Calculated properties

With DFT-PBE, we obtain for Ba2 O6 Sn1 Ti1 in Pmm2 ((001) plane strained biaxially by +1.5%, remaining dimensions unchanged) a mean nearest-neighbour (NN) spacing of 2.163 angstrom, a shortest Ti–X distance (X in the first shell) of 1.807 angstrom and a maximum distance from Ti to its first-shell neighbors of 2.088 angstrom.
Calculations on a 2D slab of Mo1 S2 Se6 W3 (both in-plane lattice constants changed by +3%) with LAK (remark: doubtful) yield an ionization potential of 5.28 eV.
With revPBE, we obtain for ordered TiSi0.75Ge0.25 in P2/m (biaxially strained by +1.2% in the (001) plane) an electronic DOS in a window of about ±0.2 eV centered on the Fermi energy of 0.565 states/eV per atom, a strain energy of 2.182 meV atom⁻¹ and a direction-averaged in-plane stress σip (positive for tension) of 1.721 GPa.
With PET-OMat-S (machine-learned potential), we obtain for lonsdaleite Si ([1-100] axis strained uniaxially by -1%) a min. optical phonon freq. at Γ (imag. as negative) of 113.4 cm⁻¹.
With r2SCAN+D4, we obtain for Ga3AlO6 in R3 (+1.6% biaxial strain in the (0001) plane, other dimensions held) a calculated minimum direct energy gap of 4.066 eV. Experimentally, Al0.5Ga1.5O3 (alloy, monoclinic beta, C2/m) has a band gap of 5.15 eV (film, XPS energy loss onset).
With DFT (LDA), we obtain for Cd2 I1 P1 in R3m ([1-100] axis strained uniaxially by +2%) a calculated bandgap of 0.00 eV.
Calculations on C1 O4 Sn1 in I-4 with revPBE yield a formation energy from the elements of -1.01 eV per atom.
Calculations on Fe1 Mg1 O2 in R-3m with optB86b-vdW yield an electronic DOS in a window of about ±0.2 eV centered on the Fermi energy of 0.452 states/eV per atom, an avg. Fermi velocity vF of 1.913 10⁵ m/s, a spin polarisation in the vicinity of the Fermi level of -100 % and a highest spin magnetic moment among all atomic sites of 3.549 μB.
With DFT-PBEsol, we obtain for Co1 Gd2 Mn1 Pb2 in P-4m2 a formation energy from the elements of -0.17 eV per atom.
Calculations on Al5 As4 Ga1 Sb2 in P1 (biaxially strained by +2% in the (100) plane) with PBE0@PBE yield a calculated minimum direct energy gap of 2.045 eV.
Calculations on IrNi2Si6 in P-3m1 with DFT-PBE yield a formation energy from the elements of -0.40 eV per atom.
With non-SCC DFTB (tight binding), we obtain for β-quartz SiO2 (biaxially strained by +3% in the (0001) plane) a strain energy of 10.03 meV atom⁻¹ and a direction-averaged in-plane stress σip (positive for tension) of 4.133 GPa.
Calculations on B4 Os1 Ru1 in Pmm2 with DFT-PBEsol yield a mean atomic volume of 8.9 A^3/atom.
With rev-vdW-DF2, we obtain for Hf3Ti2N5 in R-3m (+1% uniaxial strain along [0001]) an electronic DOS in a window of about ±0.2 eV centered on the Fermi energy of 0.360 states/eV per atom.
Calculations on Ba3 Mn2 O8 in R-3m (+1.5% axial strain along [0001] at fixed cross-section) with DFT-PBEsol yield an effective mass of electrons of 1.68 m_0.
Calculations on PbZrO3 in P4mm (-2.25% biaxial strain in the (001) plane) with PET-MAD-S 1.6 (machine-learned potential) yield a min. optical phonon freq. at Γ (imag. as negative) of -37.40 cm⁻¹.
Calculations on InGaAlP3 in Cc with PET-OMAD-S+D3(BJ) (machine-learned potential) yield a polycrystalline shear modulus in the Voigt-Reuss-Hill approximation of 36.89 GPa, a Young's modulus (Voigt–Reuss–Hill average) of 95.98 GPa, a frequency of the highest optical mode at Γ in the computed cell of 444.2 cm⁻¹ and an E − E(Cm order, 71% unlike pairs) of -0.941 meV atom⁻¹.
Calculations on Ge4 La1 Li1 Zn4 in P4mm (+3% axial strain along [110] at fixed cross-section) with RPBE yield an electronic DOS in a window of about ±0.2 eV centered on the Fermi energy of 0.201 states/eV per atom.
Calculations on a 2D slab of ordered Sn0.5Ge0.5F4 (at the lattice parameters of TiSnF8) with HSEsol yield a calculated minimum direct energy gap of 6.139 eV.
With AM05, we obtain for wurtzite CuI in P63mc (+2% uniaxial strain along [0001]) a mean atomic volume of 26.7 A^3/atom. Experiment gives unstrained CuI (P63mc) a volume of 28.51 Å³/atom (diffraction).
With DFT-PBEsol, we obtain for Cd1 Pb1 S1 Se1 in R3m (biaxially strained by +3% in the (11-20) plane) an ε⊥ (normal to the (11-20) plane) of -2.819 %.
With Stillinger-Weber (force field), we obtain for CdHg3Se2Te2 in Pm (-2.4% biaxial strain in the (001) plane) a strain energy of 8.630 meV atom⁻¹ and a direction-averaged in-plane stress σip (positive for tension) of -1.848 GPa.
Calculations on C4 Pt1 Sn1 Ta4 in P3m1 with DFT-PBEsol yield a mean atomic volume of 15.6 A^3/atom.
With DFT-r2SCAN, we obtain for Al2 Ni1 in Immm an incompressibility of 141 GPa.
With DFT-PBEsol, we obtain for Ba2LaTaO6 in C2/m a calculated minimum direct energy gap of 3.800 eV.
Calculations on Bi1 Co1 O3 in P4mm (5 GPa) with DFT-PBE yield a mean atomic volume of 11.4 A^3/atom.
Calculations on As1 In4 P2 Sb1 in Amm2 with GFN1-xTB (tight binding) (remark: without LO-TO splitting) yield a highest-frequency Γ mode without LO–TO splitting of 322 cm⁻¹.
With r2SCAN+SOC, we obtain for Al2 As1 Ga1 Sb2 in Cm a directional harmonic mean hole mass ⟨1/mh*⟩⁻¹ of 0.162 m_0.
Calculations on W3GeSi5 in Cm (+1.5% shear strain between [001] and [010]) with DFT-PBE yield a strain energy of 1.935 meV atom⁻¹ and a shear stress of 2.927 GPa.
Calculations on Co1 Mn6 Pt5 in Pmmm with DFT-PBE yield a density of 12.96 g/cm3, a mean nearest-neighbour (NN) spacing of 2.645 angstrom, a cell length a of 2.931 angstrom, a unit-cell parameter b of 5.863 angstrom, a c lattice constant of 10.17 angstrom and a mean distance between the cobalt site and the 12 closest atoms of 2.689 angstrom.
Calculations on wurtzite AlSb with PBEsol+SOC (remark: doubtful: it includes the strain energy of another functional's geometry) yield a formation energy from the elements of -0.10 eV per atom. In experiments on AlSb (cubic, F-43m), the formation enthalpy is -0.26 eV/atom (298 K).
Calculations on Bi1 O14 Pb4 Sb3 in R-3m with DFT-PBE yield a directional harmonic mean hole mass ⟨1/mh*⟩⁻¹ of 4.375 m_0.